DFT results

NiLa2O4 in Cmce, #64, at p = 10 GPa by DFT-PBEsol -> density of states within about 0.4 eV of the Fermi level 0.253 states/eV per atom, spin polarisation near the Fermi level -39.59 %, largest spin moment on one atom 0.402 μB; vs observed: NiLa2O4 (Cmce) at ambient pressure: ordered moment = 1.7 μB (for Ni, roughly, by neutron diffraction)
Fe12La in I4/mmm, #139 by DFT-PBEsol -> density of states within about 0.4 eV of the Fermi level 1.292 states/eV per atom, spin polarisation near the Fermi level 11.01 %, largest spin moment on one atom 2.347 μB
Mo3TaSe6Te2 in Cm, #8, -1% [100] uniaxial strain by HISS -> density of states within about 0.4 eV of the Fermi level 0.260 states/eV per atom
ZrCaN2 in Imma, #74 by r²SCAN+SOC -> density of states within about 0.4 eV of the Fermi level 0.092 states/eV per atom
Ga6Co5 in Immm, #71, +2% [100] uniaxial strain by DFT-PBEsol -> density of states within about 0.4 eV of the Fermi level 0.545 states/eV per atom, energy relative to the unstrained cell 3.539 meV/atom, uniaxial stress, positive in tension 4.704 GPa
Ru2CuAl6 in C2/c, -1% uniaxial strain along [010] by DFT-r2SCAN -> density of states within about 0.4 eV of the Fermi level 0.447 states/eV per atom, energy relative to the unstrained cell 0.468 meV/atom, uniaxial stress, positive in tension -0.854 GPa
Co2Zr2HfSc2 in P1, #1, -2% [100] uniaxial strain by DFT-HSE06 -> density of states within about 0.4 eV of the Fermi level 0.824 states/eV per atom
NiCoCaSiGe in P4mm, #99 by DFT-PBEsol -> density of states within about 0.4 eV of the Fermi level 0.593 states/eV per atom
W3VSe8 in Pmm2, #25, -1.5% (010) biaxial strain by HSE06+D3(BJ) -> density of states within about 0.4 eV of the Fermi level 0.171 states/eV per atom
Pt2W2S6TeSe in Cm, #8 by DFT (LDA) -> density of states within about 0.4 eV of the Fermi level 0.359 states/eV per atom
VPt2S6 in R-3, spins ferromagnetic by mBEEF -> density of states within about 0.4 eV of the Fermi level 0.433 states/eV per atom, spin polarisation near the Fermi level 61.94 %, largest spin moment on one atom 1.519 μB
Zr5HfC6 in C2/m, #12, +1.5% (100) biaxial strain by DFT-PBEsol -> density of states within about 0.4 eV of the Fermi level 0.162 states/eV per atom, energy relative to the unstrained cell 8.185 meV/atom, mean in-plane stress, positive in tension 7.192 GPa
Ag3CuTi4Zr4 in Cm, #8, +1.5% (010) biaxial strain by DFT (LDA) -> density of states within about 0.4 eV of the Fermi level 0.920 states/eV per atom
SnV2HfS8 in P2/m, #10 by rVV10 -> density of states within about 0.4 eV of the Fermi level 0.534 states/eV per atom, spin polarisation near the Fermi level 67.83 %, shear modulus (Hill average) 24.39 GPa, Young's modulus (Hill average) 61.32 GPa, largest spin moment on one atom 1.093 μB, Poisson's ratio (Hill average) 0.257
NiPt3Se8 in R-3m, #166 by DFT (LDA) -> density of states within about 0.4 eV of the Fermi level 0.268 states/eV per atom
NiMnBa2As2N in P1, #1, 120° spin spiral by optB86b-vdW -> density of states within about 0.4 eV of the Fermi level 0.526 states/eV per atom, largest spin moment on one atom 1.393 μB
AlNi6Co5 in Immm, #71 by HSE03 -> density of states within about 0.4 eV of the Fermi level 0.366 states/eV per atom, spin polarisation near the Fermi level -41.92 %, largest spin moment on one atom 2.267 μB
In3B3N4P2 in Amm2, #38, at p = 10 GPa by vdW-DF-cx -> density of states within about 0.4 eV of the Fermi level 0.197 states/eV per atom
Zr3NbAl2C2 in P-3m1 by rMGGAC -> density of states within about 0.4 eV of the Fermi level 0.337 states/eV per atom
Ti2MgO4 in Cmcm, #63 by MS-PBEl -> density of states within about 0.4 eV of the Fermi level 0.418 states/eV per atom
VFeAs2 in Pmc21, spins parallel by DFT-r2SCAN -> density of states within about 0.4 eV of the Fermi level 0.522 states/eV per atom, spin polarisation near the Fermi level 18.43 %, largest spin moment on one atom 1.901 μB
Ga2In5As2Sb5 in R3m, #160 by MS1 -> density of states within about 0.4 eV of the Fermi level 0.060 states/eV per atom
Co2CuFeLa4Ge8 in Cm, #8, -3% (001) biaxial strain by DFT-PBEsol -> density of states within about 0.4 eV of the Fermi level 0.553 states/eV per atom, energy relative to the unstrained cell 17.86 meV/atom, mean in-plane stress, positive in tension -5.309 GPa
W3Ti5C2N2 in C2, #5 by N12 -> density of states within about 0.4 eV of the Fermi level 0.627 states/eV per atom